Computed values

According to DFT-r2SCAN, GaInS3 (space group Cc) has a net spin moment of 0.00 μB per atom. At the DFT-HSE06 level, Cs5GeO3N2H3 (space group C2/m) shows a theoretical energy gap of 3.02 eV. At the r²SCAN+U+rVV10 level, NbSnCoO6 (space group P-31c) shows a net spin moment of 0.00 μB per atom. Measurements on MnS2 (Pa-3) find a band gap of 2.0 eV (approximate value quoted from Zhou et al.). At the r²SCAN+DMFT at 600 K with a fixed double counting, paramagnetic level, MnS2 (space group Fd-3m) (double counting: fixed, bands: r2scan, kelvin: 600) shows a charge gap of the paramagnetic DMFT solution of 0.0 eV and an instantaneous local moment (DFT+DMFT) of 3.11 Bohr magnetons. According to DFT-r2SCAN, the (10-13) surface of MnGe (space group P6/mmm) has a surface energy per unit area of 1.32 J/m2. According to r²SCAN+rVV10, IrO(AsO4) (space group P-1) has a volume per atom of 13.5 A^3/atom. In the lab, FeNi (alloy, Fm-3m) shows a saturation moment per atom of 1.64 μB (magnetic induction). At the DFT-r2SCAN level, L10 FeNi (space group P4/mmm) shows a net spin moment of 1.76 μB per atom. According to DFT-HSE06, W2Mn2O9 (space group Pmmn) has a theoretical direct band gap of 1.90 eV. According to DFT-HSE06, IrGa2O6 (space group C2) has a net spin moment of 0.00 μB per atom. According to DFT-HSE06, ordered Hg0.5Zn0.5As (space group P42/m) has a theoretical direct band gap of 0.92 eV and a theoretical band gap including spin-orbit coupling of 0.92 eV. At the r²SCAN+rVV10 level, TaCuF8 (space group P21/c) shows a net spin moment of 0.00 μB per atom. At the DFT-r2SCAN level, AlS (space group P63/mmc) shows a theoretical direct band gap of 2.83 eV. At the DFT-r2SCAN level, MgScNH2 (space group P3m1) shows an enthalpy of formation of -0.94 eV atom⁻¹. According to r²SCAN+U, SnFeCdCuO5 (space group Pmn21) has a theoretical direct band gap of 1.34 eV. According to DFT-r2SCAN, In3Ni2Sc4Si (space group Pmma) has a theoretical energy gap of 0.00 eV. According to DFT-r2SCAN, Ga3Mn2Cr2Nb2C3 (space group C2/c) has a largest local moment of 2.67 Bohr magnetons, a saturation magnetization of 0.71 T, an unsigned degree of spin polarisation at E_F of 8 % and an energy of the lowest non-ferromagnetic order relative to the ferromagnetic state of 5 meV per magnetic atom. At the DFT-r2SCAN level, GaCu3O3 (space group P1) shows a net spin moment of 0.00 μB per atom. At the DFT-PBEsol level, LaTiN2 (space group P4/nmm) shows an enthalpy of formation of -1.59 eV atom⁻¹. According to DFT-r2SCAN, a (111)-oriented surface of CoFe4SiB2 (space group I4/mcm) has a surface energy per unit area of 2.37 J/m2. At the DFT (LDA) level, NiMn3Y2 (space group R-3m) shows a shear modulus of elasticity of 48 GPa and a Young's modulus of 131 GPa. At the DFT-r2SCAN level, Ta2O2N (space group P-6) shows an enthalpy of formation of -2.24 eV atom⁻¹. Experimentally, TiO2 (rutile, P42/mnm) has a density of 4.26 g/cm³ (white pigment) and a cohesive energy of 6.5805 eV per atom (0 K). According to DFT-r2SCAN, TiO2 (space group P42/nnm) has a calculated density of 2.66 g/cc, an E_compound − E_competing phases of 318 meV/atom and an atomisation energy per atom of 6.46 eV atom⁻¹. In experiments on SiO (amorphous), the formation enthalpy is -445.6 kJ/mol (298 K, recalculated from heats of solution; sublimed and condensed at 900 C, HF solution calorimetry). At the DFT-r2SCAN level, SiO (space group R-3) shows an enthalpy of formation of -2.09 eV atom⁻¹. Measurements on SnSe2 (P-3m1) find a cohesive energy of 3.03 eV per atom (heats of formation). Measurements on SnSe2 (trigonal, P-3m1) find a density of 6.01 g/cm³. According to r²SCAN+rVV10, SnSe2 (space group C2/m) (ISPIN = 1) has a calculated density of 4.50 g/cc and an atomisation energy per atom of 3.27 eV atom⁻¹. At the DFT-r2SCAN level, HfZnO3 (space group P21) shows a calculated density of 8.36 g/cc, an E_compound − E_competing phases of 43 meV/atom and an atomisation energy per atom of 6.16 eV atom⁻¹. According to r²SCAN+rVV10, SnGeSiS6 (space group P1) has an enthalpy of formation of -0.55 eV atom⁻¹. According to DFT-r2SCAN, SnNi9 (space group P4/mmm) has an enthalpy of formation of -0.02 eV atom⁻¹. At the DFT-r2SCAN level, a (110)-oriented surface of beta-Li3PO4 shows a surface energy per unit area of 0.56 J/m2. According to DFT-r2SCAN, AlCoO3 (space group R3c) has a volume per atom of 8.5 A^3/atom. At the PBEsol+U+V level, GaSc2FeCoO7 (space group P63mc) (element: Fe) shows an average Hubbard interaction ⟨U⟩ by the linear-response (LR) method of 6.25 eV, a metal–ligand Hubbard ⟨V⟩ (LR) of 1.26 eV and a fraction of d character at the top of the valence band in PBEsol+U+V of 20 %. According to DFT-r2SCAN, GaSi2 (space group C2/c) has a calculated density of 3.45 g/cc, an E_compound − E_competing phases of 39 meV/atom, an atomisation energy per atom of 4.02 eV atom⁻¹ and an electronic density of states at the Fermi level N(E_F) of 0.11 per eV per atom. According to r²SCAN+rVV10, PI3 (space group P63) has a volume per atom of 39.5 A^3/atom.